When magnesium arsenide (Mg3As2) (Pn-3m) (+0.8% isotropic strain within the (001) plane) is calculated with r²SCAN, the ρ_calc is 3.125 g cm⁻³, the avg. NN distance rNN is 2.679 Å, the minimum first-shell distance around As is 2.679 Å, the longest As bond length in the first coordination shell is 2.679 Å and the ε⊥ (normal to the (001) plane) is -0.480 %. Measurements on unstrained Mg3As2 (phase not stated) find a density of 3.148 g/cm³ (298 K, cubic).
We ran r²SCAN on NbCo2Ru (P4/mmm) and found that its ρ_calc is 10.21 g cm⁻³, its avg. NN distance rNN is 2.618 Å, its a-axis lattice constant is 3.702 Å, its unit-cell parameter c is 3.701 Å and its mean distance between the ruthenium site and the 12 closest atoms is 2.618 Å.
We ran PBE on strontium stannate (SrSnO3) (P4/mbm) and found that its ρ_calc is 6.122 g cm⁻³, its avg. NN distance rNN is 2.190 Å, its a-axis lattice constant is 5.745 Å, its unit-cell parameter c is 4.181 Å and its d_min(Sn–any atom) is 2.079 Å. When SrSnO3 (orthorhombic, Pnma) is measured, the density is 6.56 g/cm³ (powder, X-ray density).
When platinum ditelluride (PtTe2) (P-3m1) is calculated with rev-vdW-DF2, the ρ_calc is 9.934 g cm⁻³, the avg. NN distance rNN is 2.721 Å, the a-axis lattice constant is 4.071 Å, the unit-cell parameter c is 5.244 Å and the mean distance between the platinum site and the 6 closest atoms is 2.721 Å. Experimentally, it has a density of 10.16 g/cm³ (moncheite) and a = 4.01, c = 5.2 Å (CdI2 type (C6)).
We ran LDA on geikielite (magnesium titanate) (R-3) and found that its ρ_calc is 4.029 g cm⁻³, its avg. NN distance rNN is 1.889 Å, its a-axis lattice constant is 5.006 Å, its unit-cell parameter c is 13.69 Å and its mean distance between the titanium site and the 6 closest atoms is 1.963 Å. As measured, it has a density of 3.896 g/cm³ (geikielite, ilmenite type, 299 K, X-ray diffraction) and a = 5.055, c = 13.899 Å (diffraction).
We ran PBE on PdNi2 (Immm) (AFM stacking of FM (010) layers) and found that its ρ_calc is 9.958 g cm⁻³ and its avg. NN distance rNN is 2.560 Å.
When magnesium oxide (MgO) is calculated with PBE+D3(BJ), the ρ_calc is 3.593 g cm⁻³, the avg. NN distance rNN is 2.104 Å, the a-axis lattice constant is 4.208 Å and the mean distance between the magnesium site and the 2 closest atoms is 2.104 Å. Experimentally, it has a density of 3.57 g/cm³ (periclase, ceramic, 298 K) and a = 4.21 Å (rock-salt, 298 K).
We ran r²SCAN on ZrNb3Mo2C3 (P3m1) and found that its ρ_calc is 7.917 g cm⁻³, its avg. NN distance rNN is 2.176 Å, its a-axis lattice constant is 3.132 Å, its unit-cell parameter c is 14.77 Å and its mean distance between the zirconium site and the 3 closest atoms is 2.277 Å.
When SiTa (I-4m2) is calculated with PBEsol, the ρ_calc is 10.56 g cm⁻³, the avg. NN distance rNN is 2.518 Å, the a-axis lattice constant is 4.834 Å, the unit-cell parameter c is 2.814 Å and the mean distance between the tantalum site and the 6 closest atoms is 2.616 Å.
We ran PBE+D3(BJ) on tin diselenide (SnSe2) (Ibam) and found that its ρ_calc is 4.870 g cm⁻³, its avg. NN distance rNN is 2.579 Å, its a-axis lattice constant is 6.135 Å, its b lattice parameter is 9.242 Å, its unit-cell parameter c is 6.655 Å and its mean distance between the tin site and the 4 closest atoms is 2.579 Å. When SnSe2 (trigonal, P-3m1) is measured, the density is 6.01 g/cm³.
When cobalt aluminide (CoAl) (R-3m) is calculated with PBE, the ρ_calc is 5.771 g cm⁻³, the avg. NN distance rNN is 2.492 Å, the a-axis lattice constant is 2.714 Å, the unit-cell parameter c is 11.63 Å and the d_min(Co–any atom) is 2.492 Å. Experimentally, CoAl (cubic, Pm-3m) has a density of 6.04 g/cm³ (theoretical density).
When V2MnNi (P4/mmm) is calculated with PBEsol, the ρ_calc is 7.729 g cm⁻³, the avg. NN distance rNN is 2.458 Å, the a-axis lattice constant is 2.888 Å, the unit-cell parameter c is 5.552 Å and the mean distance between the nickel site and the 8 closest atoms is 2.492 Å.
When AgNaO (P4/mmm) is calculated with PBEsol, the ρ_calc is 5.287 g cm⁻³, the avg. NN distance rNN is 2.147 Å, the a-axis lattice constant is 3.372 Å, the unit-cell parameter c is 4.056 Å and the mean distance between the sodium site and the 2 closest atoms is 2.385 Å.
We ran PBEsol on Cu2InScO4 (P2/m) and found that its ρ_calc is 5.521 g cm⁻³, its avg. NN distance rNN is 1.902 Å, its a-axis lattice constant is 5.664 Å, its b lattice parameter is 3.258 Å, its unit-cell parameter c is 6.009 Å and its conventional unit cell angle β is 107.9 °.
When Ruddlesden-Popper Sr3Mo2O7 (I4/mmm) is calculated with PBE, the ρ_calc is 5.733 g cm⁻³, the avg. NN distance rNN is 2.144 Å, the a-axis lattice constant is 3.993 Å, the unit-cell parameter c is 20.59 Å and the mean distance between the molybdenum site and the 6 closest atoms is 2.004 Å. As measured, it has a = 3.967, c = 20.588 Å (powder, X-ray diffraction).
We ran PBE on InAlN2 (P3m1) (P3m1 order with 12% unlike pairs) and found that its ρ_calc is 5.313 g cm⁻³, its avg. NN distance rNN is 1.995 Å, its a-axis lattice constant is 3.348 Å and its unit-cell parameter c is 21.87 Å.